Calculated properties

r2SCAN gives Rb2Fe2Nb4O13 [C2/m] a magnetic moment per atom of 0.38 μB per atom.
PBEsol predicts that ScGaAl2N4 [P-42m] (+0.8% biaxial strain in the (001) plane) has a ΔE vs. the undeformed cell of 0.851 meV/atom and a mean in-plane stress σ<sub>∥</sub> (positive = tensile) of 1.513 GPa.
GFN1-xTB (tight binding) gives GeSi<sub>7</sub>C<sub>8</sub> [P3m1, #156] (under uniaxial strain of +1% in the [0001] direction) a hole effective mass (harmonic mean over directions) of 0.980 m₀, a ΔE vs. the undeformed cell of 1.450 meV/atom and a uniaxial tensile stress (negative in compression) of 4.060 GPa.
PW91 predicts that InAl<sub>3</sub>C<sub>3</sub> [P-6m2, #187] (under uniaxial strain of +0.5% in the [0001] direction) has a D(E) averaged from about 0.2 eV below to about 0.2 eV above E<sub>F</sub> of 0.260 states/eV per atom.
MACE-MPA-0 (machine-learned potential) gives SnGeS<sub>4</sub> [I-4, #82] an average volume per atom of 27.3 Å³/atom.
rev-vdW-DF2 predicts that Mg<sub>3</sub>GeO<sub>4</sub> [Cm, #8] (at 3 gigapascals) has a distance from magnesium to the furthest atom in its first coordination sphere of 2.220 Å and a ΔV/V<sub>0</sub> of -3.019 %.
MACE-MPA-0+D3(BJ) (machine-learned potential) gives BiSb<sub>3</sub>SeTe<sub>5</sub> [R3m, #160] ([100], [010] shear strain component = +1.5%) a ΔE vs. the undeformed cell of 0.485 meV/atom and a shearing stress (τ) of 0.331 GPa.
r2SCAN gives half-Heusler YPdBi [F-43m] a bulk modulus B of 86 GPa.
PBE gives Nb2Mo2Se5S [Pm] a shortest Se–neighbor distance in the first coordination shell of 2.450 Å and a distance from selenium to the furthest atom in its first coordination sphere of 3.007 Å.
PBEsol gives GeSi5C6 [P3m1] (-1.5% uniaxial strain along [11-20]) a m<sub>e</sub>* of 0.46 m₀.
PBEsol gives Ni<sub>2</sub>GeSi [Pmm2, #25] a distance from germanium to the furthest atom in its first coordination sphere of 2.777 Å.
GFN1-xTB (tight binding) predicts that Sn<sub>5</sub>Ge<sub>2</sub>Si<sub>3</sub> [R3m, #160] has a bulk modulus B of 60 GPa.
PBEsol predicts that HfZr<sub>3</sub>Se<sub>8</sub> [P1, #1] has an average volume per atom of 22.6 Å³/atom.
PBE gives Mg3Mn4Al2 [P-1] a magnetic moment per atom of 0.37 μB per atom.
PET-OMat-S+D3(BJ) (machine-learned potential) gives Ba<sub>2</sub>ZrTiO<sub>6</sub> [P4/mmm, #123] (under uniaxial strain of +1.5% in the [001] direction) an average volume per atom of 14.0 Å³/atom.
HSE06@PBE gives zinc-blende boron phosphide (under uniaxial strain of -1.5% in the [111] direction) a computed min. direct gap of 4.124 eV. As measured, BP (F-43m) has a smallest direct gap of 4.25 eV (film, photo- and electroreflectance).
PBE predicts that ZrO<sub>2</sub> (zirconium dioxide) [P4<sub>2</sub>/nmc, #137] has an energy relative to the fluorite phase of -34.80 meV/atom.
PBEsol gives YNi<sub>2</sub>Si<sub>2</sub> [I4/mmm, #139] (constrained to the YPd<sub>2</sub>Si<sub>2</sub> lattice) a mean NN distance of 2.523 Å and an average distance from the Ni site to its 4 nearest neighbors of 2.359 Å.
rSCAN predicts that rock-salt titanium monocarbide [Fm-3m, #225] has a formation energy per atom of -1.03 eV atom⁻¹. As measured, it has a formation enthalpy of -184.1 kJ/mol (NaCl type, 298 K).
r2SCAN gives YNiSn<sub>2</sub>O<sub>7</sub> [Cmme, #67] a computed E<sub>CBM</sub> − E<sub>VBM</sub> over the mesh k-points only (may exceed the true E<sub>g</sub>, taken as 0 if below 0.1 eV) of 0.84 eV.
PBEsol gives HfN (hafnium mononitride) [Fm-3m, #225] (constrained to the TiN lattice) a density of states at the Fermi level of 0.246 states/eV per atom and a Fermi-surface average of v<sub>F</sub> of 12.93 10⁵ m/s.
PET-MAD-S 1.6 (machine-learned potential) predicts that HfTiSi2O8 [Pm] (-3% biaxial strain in the (001) plane, other dimensions held) has a ΔE vs. the undeformed cell of 32.72 meV/atom and a mean in-plane stress σ<sub>∥</sub> (positive = tensile) of -19.06 GPa.
PBEsol gives MnFeNi<sub>2</sub> [I-4m2, #119] (under uniaxial strain of +0.75% in the [100] direction) (remark: not the ground state; doubtful: the cells may be in different spin or electronic states, so their differences needn't come from the stated change) a unit-cell edge length c of 7.331 Å, a density of 8.467 g/cc, a mean NN distance of 2.471 Å, a shortest Mn–neighbor distance in the first coordination shell of 2.471 Å, a distance from manganese to the furthest atom in its first coordination sphere of 2.534 Å and a mean transverse normal strain of 4.078 %.
PBEsol gives WNbCSi [R3m, #160] (+2.4% biaxial strain parallel to (0001)) an average volume per atom of 13.6 Å³/atom.